Calculated properties

DFT (PBE) gives Ge2BiSb3Te8 (R3m) (+0.5% biaxial strain in the (0001) plane) a lattice constant a of 4.353 Å, a lattice constant c of 79.94 Å, a density of 6.609 g/cm³, a mean distance to the nearest neighbour of 3.030 Å, a shortest distance from Bi to its first shell of neighbours of 3.088 Å and a longest distance from Bi to its first shell of neighbours of 3.362 Å. DFT (PBE) predicts that HZO (HfZrO4) (Pmmn, no. 59) (uniaxial [100] strain of -1%) has a lattice constant a of 3.569 Å, a lattice constant b of 3.628 Å, a lattice constant c of 10.52 Å, a density of 8.136 g/cm³, a mean distance to the nearest neighbour of 2.067 Å and a shortest distance from Hf to its first shell of neighbours of 2.057 Å. DFT (PBEsol) gives Al2TaNbS8 (C2, no. 5) ((001) biaxial strain, ε = -1.5%) a lattice constant a of 7.591 Å, a lattice constant b of 9.787 Å, a lattice constant c of 7.799 Å, a density of 3.349 g/cm³, a mean distance to the nearest neighbour of 2.264 Å and a shortest distance from Nb to its first shell of neighbours of 2.275 Å. DFT (PBEsol) gives HfZr2TiO8 (C222, no. 21) a lattice constant a of 5.557 Å, a lattice constant b of 10.39 Å, a lattice constant c of 5.563 Å, a density of 5.552 g/cm³, a mean distance to the nearest neighbour of 2.005 Å and a shortest distance from Hf to its first shell of neighbours of 2.066 Å. DFT (PBE) predicts that FeCoB2 (P2_1/m, no. 11) (uniaxial [010] strain of -0.75%) has a lattice constant a of 3.968 Å, a lattice constant b of 2.986 Å, a lattice constant c of 5.292 Å, a density of 7.225 g/cm³, a mean distance to the nearest neighbour of 1.957 Å and a shortest distance from B to its first shell of neighbours of 1.801 Å. DFT (PBEsol) gives SnSiO4 (C2221) (+2% biaxial strain in the (001) plane) a lattice constant a of 7.335 Å, a lattice constant b of 7.358 Å, a lattice constant c of 7.423 Å, a density of 3.495 g/cm³, a mean distance to the nearest neighbour of 1.692 Å and a shortest distance from O to its first shell of neighbours of 1.643 Å. rev-vdW-DF2 gives MoReSe4 (P-6m2) (at 6 GPa) a lattice constant a of 3.215 Å, a lattice constant c of 12.33 Å, a density of 8.999 g/cm³, a mean distance to the nearest neighbour of 2.520 Å, a shortest distance from Se to its first shell of neighbours of 2.515 Å and a longest distance from Se to its first shell of neighbours of 2.524 Å. As measured, SiO2 (I-42d) has a = 5.07, c = 7.17 Å (β-cristobalite). As measured, SiO2 (amorphous, fused quartz glass) has a density of 2.2 g/cm³ (293 K). DFT (PBEsol) gives beta-cristobalite silica (I-42d, no. 122) a lattice constant a of 4.967 Å, a lattice constant c of 7.359 Å, a density of 2.198 g/cm³ and a mean distance to the nearest neighbour of 1.631 Å. PBE+U gives NaMn4SbO7 (Cmc21) a lattice constant a of 6.556 Å, a lattice constant b of 10.93 Å and a lattice constant c of 10.11 Å. DFT (PBEsol) gives ScGa2AlO6 (Cm, no. 8) a lattice constant a of 10.95 Å, a lattice constant b of 3.003 Å, a lattice constant c of 6.476 Å, a density of 4.982 g/cm³, a mean distance to the nearest neighbour of 1.900 Å and a β of the conventional cell of 105.7 °. DFT (LDA) gives Nb2O5 (Pmmn) (remark: doubtful) a lattice constant a of 3.797 Å, a lattice constant b of 12.85 Å and a mean distance to the nearest neighbour of 1.863 Å. rev-vdW-DF2 gives W3MoS4Se4 (Pmm2, no. 25) (pressure: 0.5 GPa) a lattice constant a of 3.229 Å, a lattice constant b of 12.62 Å, a lattice constant c of 5.594 Å, a density of 7.951 g/cm³, a mean distance to the nearest neighbour of 2.478 Å and a shortest distance from S to its first shell of neighbours of 2.419 Å. DFT (PBEsol) predicts that Pb4SnSe5 (I4/mmm, no. 139) has a lattice constant a of 4.293 Å, a lattice constant c of 30.36 Å, a density of 7.968 g/cm³, a mean distance to the nearest neighbour of 3.015 Å, a shortest distance from Pb to its first shell of neighbours of 3.028 Å and a longest distance from Pb to its first shell of neighbours of 3.082 Å. DFT (PBE) gives Fe12As3P4 (P-6) a lattice constant a of 8.527 Å and a lattice constant c of 3.514 Å. DFT (PBEsol) predicts that Ru2NiAl (Fm-3m, no. 225) (pressure: 6 GPa) has a lattice constant a of 5.817 Å, a density of 9.710 g/cm³ and a mean distance to the nearest neighbour of 2.519 Å. Measurements on CdSnO3 (ilmenite, R-3) at ambient pressure find a = 5.453, c = 14.96 Å (298 K). Measurements on CdSnO3 (perovskite type, Pnma) at ambient pressure find a density of 7.615 g/cm³ (X-ray cell volume). DFT (PBEsol) gives ilmenite-type cadmium metastannate (pressure: 3 GPa) a lattice constant a of 5.452 Å, a density of 7.322 g/cm³, a mean distance to the nearest neighbour of 2.076 Å and a mean distance from the Cd site to its 6 nearest neighbours of 2.316 Å. DFT (PBEsol) predicts that MoV4N5 (R-3m, no. 166) (pressure: 8 GPa) has a lattice constant a of 2.864 Å, a lattice constant c of 36.18 Å, a density of 7.170 g/cm³, a mean distance to the nearest neighbour of 2.027 Å and a mean distance from the Mo site to its 6 nearest neighbours of 2.143 Å. rVV10 predicts that Sn4C9Si3 (P3m1) (+1.6% biaxial strain in the (0001) plane) has a lattice constant a of 3.039 Å, a lattice constant c of 27.48 Å, a density of 5.040 g/cm³, a mean distance to the nearest neighbour of 1.888 Å, a shortest distance from Si to its first shell of neighbours of 1.862 Å and a longest distance from Si to its first shell of neighbours of 1.949 Å. DFT (PBEsol) predicts that bismuth antimonate (BiSbO4) (P2_1/c, no. 14) ((001) biaxial strain, ε = -4.5%) has a lattice constant a of 5.486 Å, a lattice constant b of 8.195 Å, a lattice constant c of 7.925 Å, a density of 7.687 g/cm³, a mean distance to the nearest neighbour of 2.008 Å and a shortest distance from O to its first shell of neighbours of 1.904 Å. DFT (PBE) predicts that PtNiAl2 (Pmn2_1, no. 31) ((100) biaxial strain, ε = +1%) has a lattice constant a of 4.106 Å, a lattice constant b of 5.271 Å, a lattice constant c of 5.257 Å, a density of 8.985 g/cm³, a mean distance to the nearest neighbour of 2.512 Å and a shortest distance from Pt to its first shell of neighbours of 2.547 Å. Experimentally, unstrained Sn6SiO8 (P63mc) has a = 7.374, c = 11.96 Å (diffraction). DFT (PBE) predicts that Sn6SiO8 (P6_3mc, no. 186) (uniaxial [0001] strain of +1%) has a lattice constant a of 7.392 Å, a lattice constant c of 12.18 Å, a density of 5.004 g/cm³, a mean distance to the nearest neighbour of 1.959 Å, a shortest distance from Sn to its first shell of neighbours of 2.093 Å and a longest distance from Sn to its first shell of neighbours of 2.115 Å. DFT (PBE) predicts that BaSrOSe (P4/mmm, no. 123) (pressure: 2 GPa) has a lattice constant a of 4.131 Å, a lattice constant c of 6.211 Å, a density of 5.013 g/cm³, a mean distance to the nearest neighbour of 2.921 Å, a shortest distance from O to its first shell of neighbours of 2.921 Å and a longest distance from O to its first shell of neighbours of 3.106 Å. Measurements on ZrO2 (P21/c) find a = 5.147, b = 5.204, c = 5.313 Å (X-ray powder diffraction, on the paper's own axes). Measurements on unstrained ZrO2 (α, P21/c) find a density of 5.68 g/cm³. DFT (PBE) predicts that monoclinic zirconia (P2_1/c, no. 14) ((100) biaxial strain, ε = +1.6%) has a lattice constant a of 5.131 Å, a lattice constant b of 5.328 Å, a lattice constant c of 5.466 Å, a density of 5.556 g/cm³, a mean distance to the nearest neighbour of 2.100 Å and a shortest distance from Zr to its first shell of neighbours of 2.065 Å. Experiment gives Ba2InSbSe5 (Cmc21) a = 4.305, b = 18.968, c = 13.034 Å (153 K, diffraction, on the paper's own axes). Experiment gives unstrained Ba2InSbSe5 (orthorhombic) a density of 5.65 g/cm³ (153 K, calculated from X-ray cell). DFT (LDA) predicts that Ba2InSbSe5 (Cmc2_1, no. 36) ((001) biaxial strain, ε = -1.5%) has a lattice constant a of 4.194 Å, a lattice constant b of 18.47 Å, a lattice constant c of 13.11 Å, a density of 5.928 g/cm³, a mean distance to the nearest neighbour of 2.753 Å and a shortest distance from Ba to its first shell of neighbours of 3.185 Å. DFT (PBE) predicts that Co2NiSi6 (Immm, no. 71) has a lattice constant a of 3.800 Å, a lattice constant b of 5.374 Å, a lattice constant c of 11.39 Å, a density of 4.929 g/cm³ and a mean distance to the nearest neighbour of 2.317 Å. DFT (PBEsol) gives SnSi3C4 (Amm2) a lattice constant a of 3.199 Å, a lattice constant b of 6.418 Å, a lattice constant c of 9.074 Å, a density of 4.474 g/cm³ and a mean distance to the nearest neighbour of 1.915 Å. DFT (r2SCAN) predicts that In4Ga2P3As3 (Cm, no. 8) has a lattice constant a of 13.74 Å, a lattice constant b of 4.131 Å, a lattice constant c of 11.74 Å, a density of 5.054 g/cm³, a mean distance to the nearest neighbour of 2.461 Å and a β of the conventional cell of 115.3 °. rev-vdW-DF2 gives W3MoSe8 (Pmm2) (-1.6% uniaxial strain along [100]) a lattice constant a of 3.249 Å, a lattice constant b of 13.11 Å, a lattice constant c of 5.739 Å, a density of 8.688 g/cm³, a mean distance to the nearest neighbour of 2.536 Å and a shortest distance from Mo to its first shell of neighbours of 2.532 Å. DFT (PBEsol) gives Ag2HgSiO4 (Pc, no. 7) (uniaxial [010] strain of +0.8%) a lattice constant a of 5.374 Å, a lattice constant b of 6.230 Å, a lattice constant c of 8.508 Å, a density of 7.528 g/cm³, a mean distance to the nearest neighbour of 1.880 Å and a shortest distance from Hg to its first shell of neighbours of 2.242 Å. DFT (PBEsol) gives ScInN2 (R-3m, no. 166) ((0001) biaxial strain, ε = +1.2%) a lattice constant a of 3.291 Å, a lattice constant c of 15.46 Å, a density of 6.451 g/cm³, a mean distance to the nearest neighbour of 2.277 Å, a shortest distance from N to its first shell of neighbours of 2.258 Å and a longest distance from N to its first shell of neighbours of 2.334 Å. DFT (PBE) predicts that TaNb3As2P2 (Cm, no. 8) (uniaxial [010] strain of -1.6%) has a lattice constant a of 12.13 Å, a lattice constant b of 3.349 Å, a lattice constant c of 6.871 Å, a density of 8.324 g/cm³, a mean distance to the nearest neighbour of 2.556 Å and a shortest distance from As to its first shell of neighbours of 2.606 Å. DFT (r2SCAN) predicts that LiNb2O5 (Cmmm, no. 65) has a lattice constant a of 4.054 Å, a lattice constant b of 12.28 Å, a lattice constant c of 3.901 Å, a density of 4.664 g/cm³, a mean distance to the nearest neighbour of 2.068 Å and a shortest distance from Li to its first shell of neighbours of 2.770 Å.